First-principles data

Sc3Rh3Sn2 intermetallic (space group #193), ISPIN = 1 by r²SCAN => formation energy -0.71 eV atom⁻¹
Pa3Ge7Si2 (space group P4/mmm) by r²SCAN => net magnetization 0.00 Bohr magnetons per atom
lithium borofluoride (LiBF4) (space group #63) by r²SCAN+rVV10 => density ρ 2.68 g/cm^3, E_compound − E_competing phases -86 meV per atom, cohesive energy 5.12 eV atom⁻¹ [experiment: LiBF4 (P3121): density = 1.967 g/cm³]
ordered VSe0.25S1.75 (space group #186) by r²SCAN+rVV10 => formation energy -1.02 eV atom⁻¹
BeB5P3 (space group #160) by PBE => formation energy -0.05 eV atom⁻¹
Cr5O12Cl3 (space group #146) by r²SCAN+rVV10 (remark: the magnetic order is undecided) => net magnetization 0.15 Bohr magnetons per atom
In2Se2S (space group #160) by HSE06 => calculated minimum direct band gap 1.62 eV
Li2MgSiSe4 (space group #31) by r²SCAN+rVV10 => calculated minimum direct band gap 3.01 eV
rubidium lutetium sulfide (RbLuS2) (space group #166) by r²SCAN+rVV10 => modulus of rigidity 33 GPa, E-modulus 81 GPa
NdZnSbO (space group #129) by r²SCAN => formation energy -1.86 eV atom⁻¹
rubidium manganese sulfide (Rb2Mn3S4) (space group #1) by r²SCAN+rVV10 => net magnetization 0.56 Bohr magnetons per atom
cesium silver cobalt bromide (Cs2AgCoBr6) (space group #139) by r²SCAN+rVV10 => calculated VBM–CBM gap 0.00 eV
Li8Sb2O9 (space group #2) by r²SCAN => formation energy -2.03 eV atom⁻¹
Mn4Co5Sn intermetallic (space group #166) by PBE => density ρ 8.52 g/cm^3, E_compound − E_competing phases 17 meV per atom, cohesive energy 4.41 eV atom⁻¹, D(EF) 0.64 per eV per atom
niobium(IV) bromide (NbBr4) (space group #64) by r²SCAN+rVV10 => average volume per atom 28.4 A^3/atom [experiment: NbBr4 (C2/m): volume = 28.93 Å³/atom (298 K, diffraction)]
HgBrCl (space group #36) by r²SCAN+D4 => net magnetization 0.00 Bohr magnetons per atom
gadolinium iron iridium silicide (Gd2FeIr3Si4) (space group #115) by r²SCAN => bulk elastic modulus 173 GPa
thorium iridium chloride (Th2IrCl2) (space group #164) by HSE06+D3 => net magnetization 0.15 Bohr magnetons per atom
orthorhombic perovskite scandium orthoaluminate by r²SCAN => formation energy -3.57 eV atom⁻¹
cesium lithium yttrium bromide (Cs2LiYBr6) (space group #225) by GW (G₀W₀@r²SCAN) => calculated VBM–CBM gap 6.92 eV [experiment: band gap = 5.7 eV]
CoPtBe2 intermetallic (space group #225) by r²SCAN => average volume per atom 10.1 A^3/atom
MnCo2Ga2 (space group P-3m1) by r²SCAN => highest magnetic moment on any atom 3.45 Bohr magnetons, saturation magnetization 0.00 T, absolute spin polarisation at the Fermi level 0.0 %, E(lowest non-FM order) − E(FM) -36 meV per magnetic atom
LuHCl2 (space group #194) by HSE06 => calculated VBM–CBM gap 5.60 eV
barium manganese antimonide (BaMnSb2) (space group #44) by r²SCAN => formation energy -0.83 eV atom⁻¹